Computed values

According to r2SCAN+rVV10, SiP (space group C2/m) (remark: without LO-TO splitting) has a highest-frequency Γ mode without LO–TO splitting of 553 1/cm. When SiP (Cmc21) is measured, the highest zone-centre phonon is 554 cm⁻¹ (polarised Raman).
According to DFT-r2SCAN, TiZnBi2O6 (space group Amm2) (remark: has imaginary modes; without LO-TO splitting) has a highest-frequency Γ mode without LO–TO splitting of 714 1/cm.
At the DFT-r2SCAN level, VCuLiO4 (space group Imma) (remark: without LO-TO splitting) shows a highest-frequency Γ mode without LO–TO splitting of 888 1/cm.
At the DFT-r2SCAN level, ScRuP (space group P-62m) (remark: without LO-TO splitting) shows a highest-frequency Γ mode without LO–TO splitting of 373 1/cm.
At the DFT-r2SCAN level, VCuF6 (space group P-1) (remark: without LO-TO splitting) shows a highest-frequency Γ mode without LO–TO splitting of 637 1/cm.
At the DFT-r2SCAN level, cubic SrF2 (space group Fm-3m) (remark: without LO-TO splitting) shows a highest-frequency Γ mode without LO–TO splitting of 288 1/cm. In the lab, it shows a highest zone-centre phonon of 383 cm⁻¹ (fluorite, 300 K).
According to DFT-r2SCAN, TiBaF6 (space group R-3m) (remark: has imaginary modes; without LO-TO splitting) has a highest-frequency Γ mode without LO–TO splitting of 617 1/cm.
At the r2SCAN+rVV10 level, ZnC6H2O4N2·2H2O (space group P-1) (remark: without LO-TO splitting) shows a highest-frequency Γ mode without LO–TO splitting of 3389 1/cm.
At the DFT-r2SCAN level, Ni2LaSi (space group R-3m) (remark: without LO-TO splitting) shows a highest-frequency Γ mode without LO–TO splitting of 372 1/cm.
At the r2SCAN+rVV10 level, SnCdAg2S4 (space group I-42m) (remark: without LO-TO splitting) shows a highest-frequency Γ mode without LO–TO splitting of 342 1/cm.
According to r2SCAN+U, perovskite MnRbF3 (remark: without LO-TO splitting) has a highest-frequency Γ mode without LO–TO splitting of 380 1/cm. Experiment gives it a highest zone-centre phonon of 379 cm⁻¹ (at room temperature, by infrared reflectivity, on a single crystal).
According to r2SCAN+rVV10, ZrAg2Cs2Te4 (space group C222) (remark: without LO-TO splitting) has a highest-frequency Γ mode without LO–TO splitting of 230 1/cm.